VCo3Zn2 [P4/mmm] by GGA-PBEsol (remark: without LO-TO splitting) → highest Γ-point phonon frequency 298 cm^-1
Ca4NSbTe [Cmcm, orthorhombic] by PET-OMat-S (machine-learned potential) (remark: without LO-TO splitting) → highest Γ-point phonon frequency 438 cm^-1
chalcopyrite CuInS2 [I-42d], -3% biaxial strain in the (100) plane by r²SCAN (remark: without LO-TO splitting) → highest Γ-point phonon frequency 328 cm^-1 [observed: unstrained CuInS2 (I-42d): highest zone-centre phonon 328 cm⁻¹ (infrared spectroscopy)]
CdZn3Se3Te [Pmm2, orthorhombic], [010] axis strained uniaxially by -1.2% by PET-OMat-S (machine-learned potential) (remark: without LO-TO splitting) → highest Γ-point phonon frequency 213 cm^-1
Sr6Ca2N4Se [R3m, rhombohedral], (0001) in-plane biaxial strain of +0.8% by r²SCAN (remark: without LO-TO splitting) → highest Γ-point phonon frequency 433 cm^-1
Cu2HgSiS4 [I-42m, tetragonal] by r²SCAN (remark: without LO-TO splitting) → highest Γ-point phonon frequency 505 cm^-1
monoclinic Gd2O3 [C2/m, monoclinic] by r²SCAN (remark: without LO-TO splitting) → highest Γ-point phonon frequency 588 cm^-1 [observed: Gd2O3 (Ia-3): highest zone-centre phonon 569 cm⁻¹ (powder, Raman)]
Mo2PtCo [Pmm2, orthorhombic] by HSE (remark: without LO-TO splitting) → highest Γ-point phonon frequency 253 cm^-1
TiPt8 [I4/mmm, tetragonal] by EAM (force field) (remark: without LO-TO splitting) → highest Γ-point phonon frequency 243 cm^-1
FrNS3 [R3m, rhombohedral] by PET-MAD-S 1.6 (machine-learned potential) (remark: without LO-TO splitting) → highest Γ-point phonon frequency 848 cm^-1
ordered Hf0.5Ti0.5Ge [P2/m, monoclinic] by HSE (remark: without LO-TO splitting) → highest Γ-point phonon frequency 276 cm^-1
Sc2ZnGa [Fm-3m] by GGA-PBEsol (remark: without LO-TO splitting) → highest Γ-point phonon frequency 236 cm^-1
Pb4Se2STe [Cm, monoclinic] by HSE (remark: without LO-TO splitting) → highest Γ-point phonon frequency 170 cm^-1
RbScSnBr6 [P312] by r²SCAN (remark: without LO-TO splitting) → highest Γ-point phonon frequency 236 cm^-1
Cu3NbSe3Te [R3m] by PET-OMAD-S (machine-learned potential) (remark: without LO-TO splitting) → highest Γ-point phonon frequency 304 cm^-1
Sc4In2CN [P-3m1, trigonal] by GGA-PBEsol (remark: without LO-TO splitting) → highest Γ-point phonon frequency 553 cm^-1